PtBrCl (P-1, no. 2) / r2SCAN+rVV10 / magnetic moment 0.00 μB/atom
chromium dibromide (Pnnm, no. 58) / r2SCAN+U+rVV10 / density 4.38 g/cm³ [observed: CrBr2 (monoclinic, C2/m): density = 4.36 g/cm³]
RbInSn2Se6 (P1) / r2SCAN / formation energy -0.71 eV/atom
K2MnCr2Te5 (P3m1, no. 156) / r2SCAN+rVV10 / calculated band gap 0.14 eV
MnIr2Al4 (Immm, no. 71) / r2SCAN / largest atomic moment 2.45 μB / magnetisation 0.00 T / size of the spin polarisation at Fermi level 0.0 % / lead of parallel spins over the best other order -25 meV per magnetic atom
KCuMnS2 (Imma) / PBE / volume 20.3 Å³/atom
Ni2CuZn (I4/mmm, no. 139) / r2SCAN+rVV10 / volume 11.1 Å³/atom
CaReO3 (Cmcm, no. 63) / r2SCAN / formation energy -2.36 eV/atom
Na3Li5Fe4O12 (C2, no. 5) / r2SCAN+U / volume 9.5 Å³/atom
Mn2Cl5 (C2/c, no. 15) / r2SCAN+U+rVV10 / density 3.07 g/cm³ / energy above competing phases 51 meV/atom / states at Fermi level 0.41 per eV per atom
Sr2RuO3Br (Pmc2_1, no. 26) / r2SCAN+rVV10 (remark: the magnetic order is undecided) / largest atomic moment 0.58 μB / magnetisation 0.10 T / size of the spin polarisation at Fermi level 100 % / lead of parallel spins over the best other order 0.0 meV per magnetic atom
Mn6WO12 (R-3, no. 148) / r2SCAN+U / calculated least direct gap 0.90 eV
scheelite-type lutetium orthophosphate / r2SCAN / volume 10.4 Å³/atom [observed: LuPO4 (I41/amd): volume = 11.40 Å³/atom (diffraction)]
Ba2InO3I (P4/nmm, no. 129) / HSE06 / calculated band gap 2.97 eV
WMo3Si8 (C222) / r2SCAN / density 7.22 g/cm³ / energy above competing phases 27 meV/atom / cohesive energy 5.59 eV/atom / states at Fermi level 0.02 per eV per atom
TiMnB4 (P6/mmm, no. 191) / r2SCAN / density 4.84 g/cm³ / cohesive energy 6.10 eV/atom / states at Fermi level 0.307 per eV per atom
NaTl2BiF6 (R-3, no. 148) / r2SCAN+rVV10 / magnetic moment 0.00 μB/atom
ScRu2Si (Fm-3m, no. 225) / r2SCAN / volume 14.1 Å³/atom
CaFeSi (P4/nmm, no. 129), transition: Néel / r2SCAN linear response, Monte Carlo / Néel temperature by linear response 297 K
LuRh3B (Pm-3m) / PBE / formation energy -0.79 eV/atom
Sr2NbMoO6 (I4/m, no. 87) / HSE06+D3 / calculated band gap 1.23 eV
KCa2In (Fm-3m, no. 225) / HSE06 / calculated least direct gap 0.65 eV
NaYBe4N4 (I4/mcm, no. 140) / r2SCAN+rVV10 / magnetic moment 0.00 μB/atom
Tl2PdSe2 (Pbam, no. 55) / rev-vdW-DF2 / density 8.66 g/cm³ / energy above competing phases -2 meV/atom
Ni7O8 (C2/m, no. 12) / r2SCAN+U / formation energy -1.10 eV/atom
MgAl2GeO6 (R3) / G0W0 with the Bethe-Salpeter equation (from r2SCAN) / calculated optical gap by G0W0 and the Bethe-Salpeter equation 7.14 eV / energy of the lowest direct exciton by G0W0 and the Bethe-Salpeter equation 7.18 eV / calculated binding energy of the exciton that the optical gap counts 0.52 eV
TaV2Si (Cm) / r2SCAN / magnetic moment 0.00 μB/atom
Mg7Ag13 (P2/m) / r2SCAN / density 7.31 g/cm³ / energy above competing phases 36 meV/atom / cohesive energy 2.59 eV/atom / states at Fermi level 0.28 per eV per atom
vanadium dioxide (P2_1/c, no. 14) / HSE06 / volume 11.0 Å³/atom [observed: volume = 9.79 Å³/atom (diffraction)]
Cu3Mg2V2O10 (P-3m1, no. 164) / r2SCAN / calculated least direct gap 1.11 eV
Rb2SbCl6 (P4/mmm, no. 123) / HSEsol / volume 29.5 Å³/atom [observed: Rb2SbCl6 (Fm-3m): volume = 28.96 Å³/atom (293 K, diffraction)]
Ba(OCN)I (Pnma, no. 62) / HSE06 / calculated least direct gap 5.66 eV